PET-MAD-S 1.6 (machine-learned potential) predicts that SnGeSi6 in Pm has an atomic volume of 22 Å3/atom.

GW (G₀W₀@PBE) predicts that ScInN2 in P3m1 (+0.75% biaxial strain in the (0001) plane) has a calculated band-gap energy of 2.1 eV.

rVV10 predicts that FeC2N2S2 in P-1 (biaxial ε∥ = -1.6%, (001) plane) has a maximum distance from C to its first-shell neighbors of 1.174 angstrom and a perpendicular strain ε⊥ along the (001) normal of 1.286 %.

DFT-PBEsol gives hcp Ag in P63/mmc (-1.5% biaxial strain in the (0001) plane) a frequency of the lowest Γ-point optical mode (negative values denote imaginary frequencies) of 69.16 1/cm.

SevenNet-0 (machine-learned potential) predicts that bismuth scandate in Pm-3m (pressure: 5 GPa) has an enthalpy difference with respect to the R3c structure of 326.7 meV atom⁻¹.

SevenNet-0 (machine-learned potential) predicts that SnHfO4 in P-42_1m has an atomic volume of 13 Å3/atom.

HSE06@PBE gives WGeO4 in Pnna (-1% biaxial strain in the (010) plane) a calculated direct gap Eg,dir of 2.186 eV.

GFN1-xTB (tight binding) predicts that SiGe in P-6m2 (uniaxial strain ∥ [11-20]: +2%) (remark: without LO-TO splitting) has a highest optical phonon frequency at Γ of 377 1/cm. In experiments on Si0.5Ge0.5 (diamond-type random alloy, Fd-3m), the highest zone-centre phonon is 490 cm⁻¹ (film, 300 K, Raman scattering).

EAM (force field) predicts that PdNi9Al2 in P4/mmm (biaxial ε∥ = -3%, (001) plane) has a strain energy Es of 10.88 meV atom⁻¹ and a ⟨σ∥⟩ (tension positive) of -5.215 GPa.

PET-MAD-S 1.6 (machine-learned potential) predicts that Pb2Sn2S3Se in R3m (shear strain of +1.8% between the [0001] and [1-100] directions) has a strain energy Es of 0.719 meV atom⁻¹ and a σ_shear of 0.651 GPa.

DFT (r2SCAN) predicts that Ge4SnC3 in P3m1 (+1.5% biaxial strain in the (0001) plane) has a N(E) within ~0.2 eV of EF of 0.195 states/eV per atom.

DFT-PBE gives hcp aluminum ((0001) plane strained biaxially by +1%, remaining dimensions unchanged) a calculated band-gap energy of 0.0 eV. In experiments on unstrained Al (Fm-3m), the band gap is 0 eV (a metal, no gap).

DFT (LDA) predicts that RuNiAl2 in P4/mmm (uniaxial strain ∥ [001]: +3.6%) has a mean lateral strain ε_lat of -1.058 %.

DFT-PBEsol predicts that RhCu3 in Cmmm (+0.75% biaxial strain in the (001) plane) has a lattice constant a of 5.246 angstrom, a unit-cell parameter b of 7.194 angstrom, a length of lattice vector c of 2.573 angstrom, a calculated density of 10.04 g cm⁻³, an average nearest-neighbour interatomic distance of 2.571 angstrom and a min. Rh–1NN distance of 2.571 angstrom.

PET-MAD-S 1.6 (machine-learned potential) gives In2BAlN4 in I-4 (biaxial ε∥ = +1%, (001) plane) an atomic volume of 11 Å3/atom.

DFT-PBEsol gives Nb4AlC3 in P6_3/mmc (pressure: 2 GPa) a ΔV/V0 of -0.851 %.